DFT results

Li2CuAs (space group P63/mmc) by PBEsol -> volume per atom 15 A^3/atom
CaZn2Sb2 (space group P-3m1), at 1.5 GPa by PBEsol -> volume per atom 24 A^3/atom [experiment: CaZn2Sb2 (P-3m1) at ambient pressure: volume = 25.50 Å³/atom (diffraction)]
SrMg2As2 (space group No. 164) by LDA -> volume per atom 24 A^3/atom
beta1-NiZn (space group No. 123) by r2SCAN -> volume per atom 12 A^3/atom [experiment: volume = 12.19 Å³/atom (diffraction)]
NaHF2 (sodium bifluoride) (space group No. 140) by PET-OMAD-S (machine-learned potential) -> volume per atom 10 A^3/atom [experiment: NaHF2 (R-3m): volume = 11.98 Å³/atom (diffraction)]
AlB2-type zirconium diboride by MACE-MPA-0 (machine-learned potential) -> volume per atom 10 A^3/atom [experiment: volume = 10.18 Å³/atom (diffraction)]
WC-type niobium nitride (space group No. 187), +2% uniaxial strain parallel to [11-20] by PBE -> volume per atom 11 A^3/atom [experiment: unstrained NbN (P-6m2): volume = 10.44 Å³/atom (diffraction)]
CrB-type calcium monosilicide by PBEsol -> volume per atom 23 A^3/atom [experiment: volume = 24.22 Å³/atom (diffraction)]
α-germanium telluride (space group No. 160), biaxially strained by +1% in the (11-20) plane by PBEsol -> volume per atom 27 A^3/atom [experiment: unstrained GeTe (Fm-3m): volume = 27.27 Å³/atom (diffraction)]
cubic BaF2 (space group Fm-3m) by PBEsol+D3 -> volume per atom 19 A^3/atom [experiment: volume = 19.86 Å³/atom (diffraction)]
Mo (molybdenum) by PBEsol -> volume per atom 15 A^3/atom [experiment: volume = 15.58 Å³/atom (diffraction)]
LiZn (space group No. 51) by PBEsol -> volume per atom 14 A^3/atom [experiment: LiZn (Fd-3m): volume = 15.14 Å³/atom (diffraction)]
ZnSe (zinc selenide) by PBEsol -> volume per atom 22 A^3/atom [experiment: volume = 22.76 Å³/atom (diffraction)]
MoW2 (space group No. 139) by PBEsol -> volume per atom 16 A^3/atom
zincblende beryllium selenide, pressurized to 4 GPa by r2SCAN -> volume per atom 16 A^3/atom
TiPdSi (space group No. 216) by rev-vdW-DF2 -> volume per atom 17 A^3/atom